DFT results

KTaP2 (space group I-42d, tetragonal) was studied in evGW0@r2SCAN, where its theoretical band-gap energy equals 1.50 eV.

Zr2InAs (space group Cm) was studied in HSE, where its theoretical band-gap energy equals 0.00 eV.

SrBiO3 (space group R3) was studied in GGA-PBEsol, where its theoretical band-gap energy equals 1.84 eV.

V2W2O11 (space group R-3m, rhombohedral) was studied in GGA-PBEsol, where its theoretical band-gap energy equals 0.73 eV.

In the lab, SrIBr (Pnma) shows an optical gap of 5.7 eV (78 K). SrIBr (space group Pnma, orthorhombic) was studied in r²SCAN, where its theoretical band-gap energy equals 4.13 eV.

Within optB86b-vdW, Y2Cu2Sn (space group P2/m, monoclinic) is found to have a theoretical band-gap energy of 0.00 eV.

Mg4IrCu (space group I422, tetragonal) (at 10 GPa) was studied in vdW-DF3-opt2, where its theoretical band-gap energy equals 0.00 eV.

V2MoRu (space group Fm-3m, cubic) (using the Nb2MoRu cell parameters) was studied in WC, where its theoretical band-gap energy equals 0.00 eV.